First-principles data

Task: estimate the PET-OMAD-S (machine-learned potential) result for B2GaInN4 in I-42m, #121 (P = 4.5 GPa).
Answer: mean lattice thermal conductivity at 300 K 41.28 W/(m K), lattice thermal conductivity across the c axis at 300 K 41.92 W/(m K), lattice thermal conductivity along the c axis at 300 K 39.99 W/(m K) and mean lattice thermal conductivity at 300 K with a single isotope of each element 42.14 W/(m K)

Q: What does r²SCAN+D3(BJ) give for ISbTe in P3m1, #156 (remark: doubtful)?
A: The mean lattice thermal conductivity at 300 K is 2.102 W/(m K), the lattice thermal conductivity across the c axis at 300 K is 2.827 W/(m K), the lattice thermal conductivity along the c axis at 300 K is 0.654 W/(m K) and the mean lattice thermal conductivity at 300 K with a single isotope of each element is 2.111 W/(m K).

Task: estimate the PET-MAD-S 1.6 (machine-learned potential) result for GaN in P42/mnm (at 4 GPa).
Answer: mean lattice thermal conductivity at 300 K 130.6 W/(m K), lattice thermal conductivity across the c axis at 300 K 118.3 W/(m K), lattice thermal conductivity along the c axis at 300 K 155.2 W/(m K) and mean lattice thermal conductivity at 300 K with a single isotope of each element 142.3 W/(m K)
In the lab, GaN (P63mc) shows a thermal conductivity of 2 W/(cm K) (single crystal, 1e+18 carriers per cm³, in the basal plane, 298 K, n-type, laser flash) and a thermal conductivity of 2 W/(cm K) (single crystal, 1e+18 carriers per cm³, along c, 298 K, n-type, laser flash). In the lab, GaN (P63mc) at ambient pressure shows a thermal conductivity of 2 W/(cm K) (approximate).

Q: What does PET-OMat-S (machine-learned potential) give for Ag2GeS3 in Cmc21, #36?
A: The mean lattice thermal conductivity at 300 K is 0.388 W/(m K) and the mean lattice thermal conductivity at 300 K with a single isotope of each element is 0.390 W/(m K).
Experiment gives Ag2GeS3 (Cmc21) a thermal conductivity of 0.26 W/(m K) (polycrystal, 91% dense, 300 K, PPMS thermal transport).

Task: estimate the DFT-r2SCAN result for Cd2SSe in P-4m2, #115 (1/1 SL) (remark: doubtful).
Answer: mean lattice thermal conductivity at 300 K 9.352 W/(m K) and mean lattice thermal conductivity at 300 K with a single isotope of each element 9.670 W/(m K)

Task: estimate the PET-MAD-S 1.6 (machine-learned potential) result for Mg3O4Zn in Cmmm, #65.
Answer: mean lattice thermal conductivity at 300 K 16.99 W/(m K) and mean lattice thermal conductivity at 300 K with a single isotope of each element 17.72 W/(m K)

Q: What does PET-OMat-S (machine-learned potential) give for AsIn2P in P3m1, #156?
A: The mean lattice thermal conductivity at 300 K is 30.15 W/(m K), the lattice thermal conductivity across the c axis at 300 K is 29.89 W/(m K), the lattice thermal conductivity along the c axis at 300 K is 30.67 W/(m K) and the mean lattice thermal conductivity at 300 K with a single isotope of each element is 30.21 W/(m K).

Q: What does DFT-r2SCAN give for Mg3ZnSe4 in P-43m?
A: The mean lattice thermal conductivity at 300 K is 15.23 W/(m K) and the mean lattice thermal conductivity at 300 K with a single isotope of each element is 16.27 W/(m K).